Computed values

Crystal, Symmetry, Case, measured, Theory, Remark, Result
Cu2PbNP, P4/mmm, -, -, RPBE+D3, -, N(E) within ~0.2 eV of E_F 0.659 states/eV per atom
HgTiN2, P6_3/mmc, -, -, DFT-PBE, -, calculated E_g 0.00 eV
tetragonal scheelite bismuth vanadate, I4_1/a, +1.5% axial strain in the [110] direction, unstrained BiVO4 (Pbcn): volume = 13.44 Å³/atom (diffraction), SevenNet-l3i5 (machine-learned potential), -, average volume per atom 13.2 Å³ per atom
ordered Sc0.5In0.5N, P3m1, +0.75% (0001) biaxial strain, -, DFT-PBE, -, calculated E_g 1.38 eV
CrS2, P-3m1, -, -, rVV10, -, N(E) within ~0.2 eV of E_F 0.670 states/eV per atom; Fermi-surface average of v_F 2.706 10⁵ m/s; spin polarization near E_F 83.97 %; max. atomic spin moment m_s 2.199 μB
ordered Sc0.75Al0.25N, R-3m, +1.5% (10-10) biaxial strain, -, mBJ, -, calculated minimum vertical band gap 2.297 eV
LaAgOS (lanthanum silver oxysulfide), P3m1, -0.8% (0001) biaxial strain, "unstrained LaAgOS (P4/nmm): density = 6.3 g/cm³ (directly measured, not from X-ray cell, measured density)", DFT-PBE, -, a-axis lattice constant 4.163 Å; c lattice constant 5.878 Å; ρ 5.550 g/cm3; average nearest-neighbor distance ⟨d_NN⟩ 2.403 Å; d_min(O–first shell) 2.403 Å; first-shell O bond distance (max.) 2.403 Å
ordered Mo0.75W0.25S2, -, "two-dimensional crystal, +1.6% equibiaxial in-plane strain", -, DFT-PBE, -, strain energy 7.146 meV/atom; mean in-plane 2D stress (positive = tensile) 2.507 N/m
NbW3S8, P-6m2, -2% axial strain in the [0001] direction, -, PBE+D3(BJ), -, a-axis lattice constant 3.191 Å; c lattice constant 23.61 Å; ρ 7.188 g/cm3; average nearest-neighbor distance ⟨d_NN⟩ 2.419 Å; d_min(W–first shell) 2.411 Å; first-shell W bond distance (max.) 2.412 Å
ordered AlP0.25As0.5Sb0.25, Pmm2, -, -, PBE+D3, doubtful, harmonic mean of the directional hole effective masses 0.253 m_0
MgTiO3 (magnesium titanate), P4mm, -, MgTiO3 (R-3): volume = 10.26 Å³/atom (diffraction), r2SCAN+D3(BJ), -, average volume per atom 12.2 Å³ per atom
PbGeAs2, R3m, at the lattice parameters of PbSiAs2, -, r2SCAN+D3(BJ), -, calculated E_g 0.00 eV
ordered Mg0.5Zn0.5O, R-3m, -2% (0001) biaxial strain, -, GLLB-SC, -, conduction-band effective mass 0.33 m_0
Zr2TiSSe5, Cm, +1% axial strain in the [010] direction, -, DFT (LDA), -, N(E) within ~0.2 eV of E_F 0.119 states/eV per atom
rock-salt scandium nitride, Fm-3m, -, -, DFT-r2SCAN, doubtful: it includes the strain energy of another functional's geometry, ΔE (vs. P63/mmc phase) -120.8 meV/atom
CdZn2S3, P3m1, +1.2% biaxial strain in the (0001) plane, -, PET-MAD-S 1.6 (machine-learned potential), -, strain energy 2.239 meV/atom; ⟨σ_∥⟩ (tension positive) 1.388 GPa
TaRuO4, P2_1/c, -, -, DFT-PBE, -, E_form -1.80 eV/atom
ordered Ge0.5Sn0.5SSe, -, "two-dimensional crystal, uniaxially strained by +1.2% along a shortest lattice vector", -, DFT-r2SCAN, -, "harmonic mean of the directional hole effective masses 0.472 m_0; strain energy 1.093 meV/atom; σ_2D (uniaxial, tensile positive) 0.814 N/m"
FeCoB2, P2_1/m, -, -, revPBE, -, total magnetic moment per atom 0.26 μ_B/atom
AuAgSn2, P-6m2, on the lattice of AuCuSn2, -, DFT (LDA), -, calculated E_g 0.00 eV
Ga2AlBAs4, Pm, at 6 GPa, -, DFT-PBE, -, calculated minimum vertical band gap 0.622 eV
anatase HfO2, I41/amd, -, HfO2 (phase not stated): static permittivity = 25 (gate dielectric), DFT (LDA), -, static dielectric constant κ 12.1
Pb3ZrNb2O9, Cmmm, +0.8% (001) biaxial strain, -, DFT-r2SCAN, -, first-shell Zr bond distance (max.) 2.115 Å; strain perpendicular to the (001) plane -0.505 %
MnCo6, Cmcm, -, -, DFT-PBE, doubtful: it includes the strain energy of another functional's geometry, E_form 0.28 eV/atom